Calculated properties

| Compound | Space group | Case | Theory | Remark | Result | experiment |
|---|---|---|---|---|---|---|
| HfPb2GeO8 | #35 | on the lattice of HfSn2GeO8 | GW (G₀W₀@r²SCAN) | - | calculated bandgap energy 2.13 eV | - |
| PdZn | #12 | - | PET-MAD-S 1.6 (machine-learned potential) | - | lowest zone-center optical phonon frequency (negative if imaginary) 68.20 cm^-1 | - |
| ReMoSSe3 | P3m1 | - | optB88-vdW | - | calculated bandgap energy 0.00 eV | - |
| BaBiSe3 | #12 | - | TASK | - | hole effective mass mh* harmonically averaged over directions 0.280 m0 | - |
| Cd3S2Se | Immm | - | HSE06 | - | E_form -0.63 eV atom⁻¹ | - |
| InAsS4 | #82 | - | r²SCAN+D4 | - | E_form -0.39 eV atom⁻¹ | - |
| Na2CaHfTe4 | #10 | -0.8% biaxial strain in the (001) plane | PBEsol | without LO-TO splitting | highest phonon wavenumber at q = 0 (without LO–TO splitting) 210 cm^-1 | - |
| La2TiTe | #166 | - | PBEsol | not the ground state | c12 28.35 GPa; c13 38.09 GPa; c33 82.07 GPa; c44 19.21 GPa; highest spin moment of any atom 1.499 μ_B; Poisson's ratio (Hill) 0.374 | - |
| cotunnite HfO2 | Pnma | - | TM | - | volume 9.8 Å^3/atom | HfO2 (P21/c): volume 11.53 Å³/atom (diffraction) |
| TiCrN2 | #123 | - | PBEsol | doubtful: the cell and its end members may not have kept one structure | formation energy referenced to the Fm-3m phases of TiN and CrN -33.47 meV atom⁻¹ | - |
| HfSeH2 | #160 | - | WC | doubtful | hole effective mass mh* harmonically averaged over directions 0.070 m0 | - |
| Ni2GeO4 | #227 | +1% biaxial strain in the (001) plane | r2SCAN | - | lowest zone-center optical phonon frequency (negative if imaginary) 160.0 cm^-1 | - |